Simulation summary

KCl5 (space group Cm), (10-1) surface by r2SCAN+rVV10 -> surface energy 0.16 J/m2
LaVGe3 (space group P6_3/mmc, no. 194) by PBEsol -> density 7.23 g/cm³, energy above competing phases -41 meV/atom, states at Fermi level 0.43 per eV per atom
Hf6NiAl2 (space group Ama2), (120) surface, no spin by r2SCAN -> surface energy 2.09 J/m2
(100) Ba4FeTaO8 surface (space group Cmmm, no. 65) by r2SCAN+U -> ionization potential 3.02 eV
(211) LaMgNi4 surface (space group F-43m, no. 216) by r2SCAN -> surface energy 1.54 J/m2
V5Al2C3 (space group R-3m) by r2SCAN -> density 5.08 g/cm³, energy above competing phases 3 meV/atom, cohesive energy 5.94 eV/atom, states at Fermi level 0.50 per eV per atom
ordered LiTe0.5S1.5 (space group P2_1/c, no. 14) by AMSET (on r2SCAN's bands) -> mobility of electrons in the cell 74.5 cm²/(V s), mobility of holes in the cell 55.4 cm²/(V s)
LaScGe (space group I4/mmm, no. 139) by PBEsol -> density 5.72 g/cm³, energy above competing phases 9 meV/atom, states at Fermi level 1.35 per eV per atom
CaCd2Sb2 (space group P-3m1, no. 164) by r2SCAN+rVV10 -> magnetic moment 0.00 μB/atom
Ta4NiGa (space group P4/mcc), (201) surface, no spin by r2SCAN -> work function 4.14 eV
Sm4Si2O7S3 (space group I4_1/amd, no. 141) by HSE06 -> volume 15.2 Å³/atom [experiment: volume 15.25 Å³/atom (diffraction)]
LiBiCl4 (space group Cmmm) by AFQMC on cohesion (with the RPA's size correction) -> cohesive energy by AFQMC 3.04 eV per atom, share of the cohesive energy that comes from correlation 42.6 %
LaFe2H6 (space group P6/mmm, no. 191) by r2SCAN -> shear modulus 61 GPa, Young's modulus 151 GPa
LiSrN (space group P4_2/mmc, no. 131) by r2SCAN -> density 3.34 g/cm³, energy above competing phases -15 meV/atom, cohesive energy 3.33 eV/atom
(01-11) HfMnSb2 surface (space group P-3m1, no. 164) by PBEsol -> work function 4.30 eV
BaCa2MgSi2O8 (space group P-3, no. 147), gap: HSE06, wavelength: 193, thickness: 500 by an independent-particle absorption spectrum (r2SCAN, shifted to HSE06's gap) -> calculated height of the onset of absorption above the band gap 0.17 eV, refractive index at 193 nm 2.01, birefringence at 193 nm 0.039